hexagonal VMo3N4 [P-6m2, hexagonal] (+2.4% shear strain between [0001] and [1-100]) was studied in PET-OMat-S (machine-learned potential), where its energy difference ΔE with respect to the unstrained lattice equals 4.080 meV atom⁻¹ and its shearing stress equals 5.550 GPa. Within PET-OMat-S+D3(BJ) (machine-learned potential), orthorhombic yttrium indium oxide (+1.6% biaxial strain in the (010) plane) is found to have an energy difference ΔE with respect to the unstrained lattice of 4.598 meV atom⁻¹ and an average in-plane normal stress (+ tensile, − compressive) of 3.401 GPa. Experiment gives unstrained ZrTe (P-6m2) a volume of 23.68 Å³/atom (diffraction). WC-type zirconium monotelluride (+1.5% uniaxial strain along [11-20]) was studied in r2SCAN meta-GGA, where its atomic volume equals 24 Å^3/atom. wolframite-type gallium tantalate [P2/c, monoclinic] (+2.4% biaxial strain in the (001) plane, other dimensions held) was studied in DFT (PBEsol) (remark: without LO-TO splitting), where its top zone-centre optical mode equals 770 cm⁻¹. orthorhombic Ca2CdZnTe2Se2 [Pmm2, orthorhombic] was studied in r2SCAN meta-GGA (remark: without LO-TO splitting), where its top zone-centre optical mode equals 227 cm⁻¹. Within DFT (PBEsol), Sr3VBiO8 [R3m] is found to have a formation energy per atom of -2.3 eV per atom. hexagonal NbAuAl [P-6m2, hexagonal] was studied in DFT (PBEsol), where its atomic volume equals 17 Å^3/atom. Within HISS, CaZnSi [I41md] is found to have an electronic DOS in a window of about ±0.2 eV centered on the Fermi energy of 0.276 states/eV per atom, an isotropic shear modulus μ (Hill approximation) of 37.52 GPa, an E_Hill of 93.18 GPa, an elastic tensor component C11 of 95.47 GPa, an elastic tensor component C12 of 45.62 GPa and an elastic tensor component C13 of 23.98 GPa. In experiments on BaZrS3 (Pnma), the band gap is 1.94 eV (powder). orthorhombic barium zirconium sulfide [Cmmm, orthorhombic] was studied in HSE06 hybrid DFT, where its theoretical E_g (direct) equals 1.425 eV. Within PET-MAD-S 1.6 (machine-learned potential), tetragonal ZrNbSb [I4/mmm, tetragonal] (-2% biaxial strain in the (100) plane) is found to have an energy difference ΔE with respect to the unstrained lattice of 3.881 meV atom⁻¹ and an average in-plane normal stress (+ tensile, − compressive) of -1.391 GPa. HfZrS2Te2 [Cm] was studied in HSE06+D3(BJ), where its atomic volume equals 25 Å^3/atom. FrIBrCl [R3m] was studied in PET-MAD-S 1.6 (machine-learned potential), where its atomic volume equals 38 Å^3/atom. tetragonal Na2CdGeS4 [I-4, tetragonal] was studied in r2SCAN meta-GGA, where its formation energy per atom equals -1.0 eV per atom. tetragonal KAuSe2 [P4/mbm, tetragonal] was studied in DFT (PBEsol), where its theoretical E_g (direct) equals 1.093 eV. orthorhombic Ru2Rh2Co [Immm, orthorhombic] was studied in DFT-LDA (remark: doubtful: it includes the strain energy of another functional's geometry), where its formation energy per atom equals 0.1 eV per atom. orthorhombic KRbZnSe2 [Ima2, orthorhombic] was studied in DFT (PBEsol), where its formation energy per atom equals -1.0 eV per atom. trigonal Hf3ScP4 [P3m1, trigonal] was studied in HSE06 hybrid DFT, where its formation energy per atom equals -1.5 eV per atom. Within HSE06 hybrid DFT, tetragonal Ti2Ni [I4/mmm, tetragonal] is found to have a min. optical phonon freq. at Γ (imag. as negative) of 170.3 cm⁻¹. Measurements on Mg3BN3 (tetragonal, high-pressure phase) find a density of 2.75 g/cm³. tetragonal magnesium boron nitride [P4/mmm, tetragonal] was studied in r2SCAN meta-GGA, where its lattice parameter a equals 3.077 Å, its unit cell dimension c equals 7.846 Å, its mass density equals 2.810 g/cm^3, its mean distance to the closest neighbouring atom equals 1.749 Å, its shortest bond length from B to its first coordination sphere equals 1.340 Å and its maximum first-shell B–neighbour separation r_max equals 1.340 Å. orthorhombic Ba2Sb2O7 [Imma, orthorhombic] (on the lattice of Sr2Sb2O7) was studied in GW (G₀W₀@r2SCAN), where its theoretical energy gap equals 3.8 eV. Within WC, hexagonal TiRhAs [P-62m, hexagonal] is found to have an electronic DOS in a window of about ±0.2 eV centered on the Fermi energy of 0.629 states/eV per atom. tetragonal Hf3NbPd2 [P4mm, tetragonal] was studied in DFT (PBEsol), where its compression modulus equals 157 GPa. Within DFT (PBEsol), trigonal ScGaAlN3 [P3m1, trigonal] (remark: without LO-TO splitting) is found to have a top zone-centre optical mode of 701 cm⁻¹. NaIr2 [Fd-3m] (on the lattice of NaPt2) was studied in HSE06 hybrid DFT, where its theoretical energy gap equals 0.0 eV.